Calculated properties

HSE gives Mg7NiO8 (P4/mmm, no. 123) a largest atom-resolved magnetic moment of 1.68 Bohr magnetons, a magnetisation μ0M of 0.00 T and an E(lowest non-FM order) − E(FM) of -91 meV per magnetic atom.
HSEsol gives Bi7NbSi8O28 (P1) a largest atom-resolved magnetic moment of 0.91 Bohr magnetons and a magnetisation μ0M of 0.04 T.
r2SCAN+rVV10 predicts that In36ReTe17Se18 (P3m1, no. 156) has a largest atom-resolved magnetic moment of 2.31 Bohr magnetons, a magnetisation μ0M of 0.00 T and an E(lowest non-FM order) − E(FM) of -1 meV per magnetic atom.
HSE predicts that BaV4O9 (P2/c, no. 13) (remark: the magnetic order is undecided) has a largest atom-resolved magnetic moment of 0.76 Bohr magnetons and a magnetisation μ0M of 0.00 T.
r2SCAN0 gives Ca16LaZr15O48 (P-1, no. 2) (remark: the magnetic order is undecided) a largest atom-resolved magnetic moment of 0.41 Bohr magnetons and a magnetisation μ0M of 0.01 T.
r2SCAN+rVV10 predicts that Rb2AgHg2Cl8 (C2/m, no. 12) has a largest atom-resolved magnetic moment of 0.34 Bohr magnetons, a magnetisation μ0M of 0.00 T and an E(lowest non-FM order) − E(FM) of -30 meV per magnetic atom.
r²SCAN predicts that Sc3VN4 (Cmmm, no. 65) has a largest atom-resolved magnetic moment of 1.26 Bohr magnetons, a magnetisation μ0M of 0.00 T, a modulus of the electron spin polarization P(EF) of 0.00 % and an E(lowest non-FM order) − E(FM) of -55 meV per magnetic atom.
r²SCAN predicts that Er2FeGa8 (P4/mmm) (remark: 4f moments left out) has a largest atom-resolved magnetic moment of 2.00 Bohr magnetons, a magnetisation μ0M of 0.00 T, a modulus of the electron spin polarization P(EF) of 0.00 % and an E(lowest non-FM order) − E(FM) of -169 meV per magnetic atom.
r2SCAN+U gives CaLaFeMoO6 (Pc, no. 7) a largest atom-resolved magnetic moment of 3.94 Bohr magnetons, a magnetisation μ0M of 0.29 T and an E(lowest non-FM order) − E(FM) of -102 meV per magnetic atom.
r2SCAN+rVV10 predicts that Ti2CuSb3 (P-4m2, no. 115) (remark: the magnetic order is undecided) has a largest atom-resolved magnetic moment of 0.18 Bohr magnetons, a magnetisation μ0M of 0.05 T and a modulus of the electron spin polarization P(EF) of 13 %.
r²SCAN gives Ni2Pt3 (I4/mmm) a largest atom-resolved magnetic moment of 1.02 Bohr magnetons, a magnetisation μ0M of 0.51 T, a modulus of the electron spin polarization P(EF) of 59 % and an E(lowest non-FM order) − E(FM) of 13 meV per magnetic atom.
r²SCAN predicts that MnZn2 (I4_1/amd, no. 141) has a largest atom-resolved magnetic moment of 3.55 Bohr magnetons, a magnetisation μ0M of 0.00 T, a modulus of the electron spin polarization P(EF) of 0.00 % and an E(lowest non-FM order) − E(FM) of -10 meV per magnetic atom.
r²SCAN predicts that Fe13Co3 (P4/mmm, no. 123) has a largest atom-resolved magnetic moment of 2.84 Bohr magnetons, a magnetisation μ0M of 2.51 T, a modulus of the electron spin polarization P(EF) of 48 % and an E(lowest non-FM order) − E(FM) of 197 meV per magnetic atom.
r²SCAN predicts that NaGdGa4 (P-6m2) has a largest atom-resolved magnetic moment of 7.08 Bohr magnetons, a magnetisation μ0M of 0.00 T, a modulus of the electron spin polarization P(EF) of 0.00 % and an E(lowest non-FM order) − E(FM) of -6 meV per magnetic atom.
r²SCAN predicts that La3Mn4Sn4 (Immm, no. 71) has a largest atom-resolved magnetic moment of 4.05 Bohr magnetons, a magnetisation μ0M of 0.00 T, a modulus of the electron spin polarization P(EF) of 0.00 % and an E(lowest non-FM order) − E(FM) of -109 meV per magnetic atom.
r²SCAN gives Yb3AlO (Pm-3m) a largest atom-resolved magnetic moment of 0.26 Bohr magnetons, a magnetisation μ0M of 0.10 T, a modulus of the electron spin polarization P(EF) of 91 % and an E(lowest non-FM order) − E(FM) of 6 meV per magnetic atom.
HSE gives MnW7(P2O7)8 (P-1, no. 2) (remark: the magnetic order is undecided) a largest atom-resolved magnetic moment of 4.19 Bohr magnetons, a magnetisation μ0M of 0.19 T and an E(lowest non-FM order) − E(FM) of -1 meV per magnetic atom.
r²SCAN gives Sc2In3 (P4/m, no. 83) (remark: the magnetic order is undecided) a largest atom-resolved magnetic moment of 0.11 Bohr magnetons, a magnetisation μ0M of 0.03 T, a modulus of the electron spin polarization P(EF) of 14 % and an E(lowest non-FM order) − E(FM) of 1 meV per magnetic atom.
r²SCAN predicts that MnPt4 (I4/m, no. 87) has a largest atom-resolved magnetic moment of 4.07 Bohr magnetons, a magnetisation μ0M of 0.00 T, a modulus of the electron spin polarization P(EF) of 0.00 % and an E(lowest non-FM order) − E(FM) of -74 meV per magnetic atom.
HSE06+D3 predicts that NbMo7F48 (Immm) (remark: the magnetic order is undecided) has a largest atom-resolved magnetic moment of 0.26 Bohr magnetons and a magnetisation μ0M of 0.01 T.
r²SCAN gives FeAlSn (I4mm, no. 107) a largest atom-resolved magnetic moment of 1.82 Bohr magnetons, a magnetisation μ0M of 0.00 T, a modulus of the electron spin polarization P(EF) of 0.00 % and an E(lowest non-FM order) − E(FM) of -54 meV per magnetic atom.
r²SCAN predicts that Y6BiSe3 (P2_1/m, no. 11) has a largest atom-resolved magnetic moment of 0.17 Bohr magnetons, a magnetisation μ0M of 0.00 T, a modulus of the electron spin polarization P(EF) of 0.00 % and an E(lowest non-FM order) − E(FM) of -6 meV per magnetic atom.
r2SCAN+U gives ZnMnTeO6 (P-31c) a largest atom-resolved magnetic moment of 2.59 Bohr magnetons, a magnetisation μ0M of 0.00 T and an E(lowest non-FM order) − E(FM) of -2 meV per magnetic atom.
r2SCANh predicts that Ba7MnTa16O48 (P-31m, no. 162) (remark: the magnetic order is undecided) has a largest atom-resolved magnetic moment of 4.59 Bohr magnetons and a magnetisation μ0M of 0.05 T.
r²SCAN gives FeCoSn2 (P2/m) a largest atom-resolved magnetic moment of 2.83 Bohr magnetons, a magnetisation μ0M of 0.00 T, a modulus of the electron spin polarization P(EF) of 0.00 % and an E(lowest non-FM order) − E(FM) of -23 meV per magnetic atom.
r2SCAN+rVV10 predicts that Mg7Cd16Zn8WSe32 (P1, no. 1) has a largest atom-resolved magnetic moment of 2.00 Bohr magnetons, a magnetisation μ0M of 0.00 T and an E(lowest non-FM order) − E(FM) of -4 meV per magnetic atom.
r2SCAN+U predicts that tetragonal spinel MnV2O4 (I4_1/a, no. 88) has a largest atom-resolved magnetic moment of 4.02 Bohr magnetons, a magnetisation μ0M of 0.15 T and an E(lowest non-FM order) − E(FM) of -27 meV per magnetic atom. When MnV2O4 (spinel, Fd-3m) is measured, the saturation moment per atom is 0.293 μB (4 K).
r2SCAN+rVV10 gives Tm2InTe (P4/mmm, no. 123) (remark: 4f moments left out) a largest atom-resolved magnetic moment of 0.19 Bohr magnetons, a magnetisation μ0M of 0.00 T, a modulus of the electron spin polarization P(EF) of 0.00 % and an E(lowest non-FM order) − E(FM) of -11 meV per magnetic atom.
r2SCAN+U gives CdMn23F48 (P1) a largest atom-resolved magnetic moment of 4.24 Bohr magnetons, a magnetisation μ0M of 0.06 T and an E(lowest non-FM order) − E(FM) of -17.2 meV per magnetic atom.
r²SCAN predicts that BaIrO3 (Cmcm, no. 63) (remark: the magnetic order is undecided) has a largest atom-resolved magnetic moment of 0.63 Bohr magnetons, a magnetisation μ0M of 0.16 T and a modulus of the electron spin polarization P(EF) of 75 %. In the lab, BaIrO3 (9-layer polytype, C2/m) shows a saturation moment per atom of 0.006 μB (5 K, magnetisation).
r²SCAN gives GdTiO3 (Pnma, no. 62) a largest atom-resolved magnetic moment of 6.80 Bohr magnetons, a magnetisation μ0M of 1.19 T and an E(lowest non-FM order) − E(FM) of -35 meV per magnetic atom. In experiments on GdTiO3 (Pnma), the net moment is 1.2 μB/atom (by magnetometry, on a single crystal).
r²SCAN gives V15RuP64 (C2, no. 5) a largest atom-resolved magnetic moment of 1.70 Bohr magnetons and a magnetisation μ0M of 0.03 T.